At the mBJ level, antifluorite K2Se in Fm-3m (at 1 GPa) shows a theoretical E_g (direct) of 4.774 eV.
According to PBEsol, wurtzite BN (at 2.5 GPa) has a theoretical E_g (direct) of 8.242 eV. In the lab, BN (hexagonal (layered), P63/mmc) shows a smallest direct gap of 6.42 eV (film, 300 K, photocurrent excitation spectroscopy).
According to HSE06@PBE, 3C-SiC in F-43m has a theoretical E_g (direct) of 5.771 eV. As measured, SiC (F-43m) has a smallest direct gap of 6.0 eV (cubic, 300 K).
According to r2SCANh, trigonal BaMg2P2 in P-3m1 has a theoretical E_g (direct) of 2.639 eV.
At the PBE0 level, trigonal LuCuS2 in P3m1 shows a theoretical E_g (direct) of 3.890 eV.
According to HSE06@PBE, Cs2NaYCl6 in Fm-3m has a theoretical E_g (direct) of 6.695 eV.
According to PBEsol+D3(BJ), Al2PSb in P-4m2 has a theoretical E_g (direct) of 0.535 eV.
At the PBEsol level, ScAlN2 in P4/mmm (-1.5% uniaxial strain along [110]) shows a theoretical E_g (direct) of 0.542 eV.
At the HSE06@PBE level, tetragonal InGaN2 in P-4m2 (+1% biaxial strain in the (110) plane) shows a theoretical E_g (direct) of 1.235 eV. As measured, In0.5Ga0.5N (alloy, wurtzite, P63mc) has a band gap of 1.75 eV (film, 295 K, optical absorption).
At the GW (G₀W₀@PBE) level, rock-salt MgO shows a theoretical E_g (direct) of 7.156 eV. Experiment gives it a band gap of 7.8 eV.
At the PBE0@PBE level, GeSiC2 in R3m (+2% biaxial strain in the (0001) plane) shows a theoretical E_g (direct) of 3.580 eV.
At the GW (G₀W₀@PBE) level, tetragonal Al2AsSb in P-4m2 (-2.4% uniaxial strain along [001]) shows a theoretical E_g (direct) of 1.195 eV.